First-principles data

Crystal  Space group  Case  Theory  Remark  Result  observed
Cu₃Pt₂  R-3m, no. 166  +2.4% biaxial strain in the (0001) plane, other dimensions held  DFT-r2SCAN  -  lowest optical phonon at the zone centre (negative if imaginary) 44.19 cm⁻¹  -
Rb2Ag2ThO4  C2/m  -  DFT-PBEsol  -  formation energy -1.73 eV per atom  -
Cd₃PbS₄  Cm, no. 8  -  WC  doubtful: it includes the strain energy of another functional's geometry  formation energy -0.52 eV per atom  -
ordered ZrSiTe₀.₅Se₀.₅  P4mm, no. 99  -  DFT-PBEsol  -  density of states within about 0.2 eV of the Fermi level 0.092 states/eV per atom; shear modulus (Hill average) 65.46 GPa; Young's modulus (Hill average) 156.9 GPa; elastic constant C11 219.3 GPa; elastic constant C12 56.29 GPa; elastic constant C13 58.69 GPa  -
BaAl2S4  I422  -  DFT (LDA)  doubtful  hole mass (harmonic mean over directions) 0.762 m_e  -
O₄SnTi  I4₁md, no. 109  -  DFT-PBEsol  -  volume 11.3 Å³ per atom  -
HgK₂S₄Si  I-42m, no. 121  -  DFT-PBEsol  without LO-TO splitting  highest zone-center phonon frequency 517 cm⁻¹  -
2H-AlCuO₂  P6₃/mmc, no. 194  -  DFT-PBEsol  without LO-TO splitting  highest zone-center phonon frequency 837 cm⁻¹  AlCuO2 (delafossite, R-3m): highest zone-centre phonon 767 cm⁻¹ (powder, Raman spectroscopy)
Li₂SbSc  P4/mmm, no. 123  on the lattice of ScAg2Sb  DFT-PBEsol  -  density of states within about 0.2 eV of the Fermi level 0.345 states/eV per atom; mean Fermi velocity 3.974 10⁵ m/s; Drude plasma energy (mean over directions) 2.947 eV; Drude plasma energy (in the basal plane) 3.354 eV; Drude plasma energy (along c) 1.884 eV; resistivity times mean free path, ρλ (mean over directions) 25.84 10⁻¹⁶ Ω m²  -
Se₆Sn₂Ti  P-31m, no. 162  on the lattice of TiSn2S6  MS2  -  density of states within about 0.2 eV of the Fermi level 0.157 states/eV per atom  -
LaScO2Te  I4mm  -  DFT (LDA)  -  hole mass (harmonic mean over directions) 0.453 m_e  -
Zr2N  R-3m  -  RPA@r2SCAN  doubtful: it includes the strain energy of another functional's geometry  formation energy -1.24 eV per atom  -